Simulation summary

Formula  Space group  System  Method  Remark  Result  experiment
ZrMoS4  -  sheet, +1.2% equibiaxial in-plane strain  optB88-vdW  -  E_strain 3.932 meV per atom; average in-plane stress σ2D (+ tensile, − compressive) 1.493 N/m  -
LaScO3 (lanthanum scandate)  P3m1  -  AM05  -  cell volume per atom 14 Å³/atom  LaScO3 (Pnma): volume 13.31 Å³/atom (diffraction)
Y2CuS4  I4/mmm  -  SevenNet-0 (machine-learned potential)  -  cell volume per atom 20 Å³/atom  -
GeSi7  P-4m2  -1% biaxial strain in the (001) plane  GFN1-xTB (tight binding)  without LO-TO splitting  maximum zone-center phonon frequency (no LO-TO splitting) 447 cm⁻¹  -
YInGaN3  Imm2  -  PET-MAD-S 1.6 (machine-learned potential)  without LO-TO splitting  maximum zone-center phonon frequency (no LO-TO splitting) 590 cm⁻¹  -
MoRu2Al  Fm-3m  -  PBEsol  -  formation energy -0.3 eV/atom  -
ZrSi2O6  C222  -1.2% biaxial strain in the (001) plane  SevenNet-0 (machine-learned potential)  -  cell volume per atom 18 Å³/atom  -
PbGeSiN4  Pm  -  GLLB-SC  -  CBM effective mass 0.26 m₀  -